Calculated properties

formula, space group, system, method, remark, calculated Eg [eV], lab value
MgCu2SiO4, Pmn2_1, -, r2SCAN meta-GGA, -, 0.98, -
cinnabar (HgS), P3_121, -, G0W0 with spin-orbit coupling, -, 2.34, band gap = 2.0 eV (red form)
NaLi2SF, P63/mmc, -, HSE06 hybrid DFT, -, 4.47, -
Al4SiC4, P6_3mc, start: r²SCAN, GW (G0W0 from r2SCAN), -, 2.20, "band gap = 2.5 eV (hexagonal wurtzite-type Al4SiC4, phase modulated spectroscopic ellipsometry)"
WCu2O4, Cmc2_1, -, r2SCAN+U, -, 1.08, "WCu2O4 (P1): band gap = 1.97 eV (powder, diffuse reflectance)"
Sc18Cs2S21, P-62m, -, r2SCAN meta-GGA, -, 0.00, -
TiK2GeO5, P4/nmm, -, DD-r2SCANH with spin-orbit coupling, -, 6.67, -
AgY4Li3Se8, R-3m, -, HSE06 hybrid DFT, -, 2.37, -
GaSmBa2S5, Ima2, -, r2SCAN meta-GGA, 4f levels left out, 2.27, -
AlCa2AsO6, P2_1/c, -, DD-r2SCANH with spin-orbit coupling, -, 6.07, -
MgIn2SnSb4, I-42m, -, HSE06 hybrid DFT, -, 0.73, -
Sc3TlS5, P2_1/m, -, HSE06 hybrid DFT, -, 2.13, -
Bi4Te5S, Cm, -, HSE06 hybrid DFT, -, 0.85, -
Te4S5, C2, -, r2SCAN+rVV10, -, 1.12, -
TiAu2Cs2Te4, P4_2/mcm, -, HSE06 hybrid DFT, -, 1.24, -
Al16O23, P1, -, r2SCAN meta-GGA, -, 4.03, -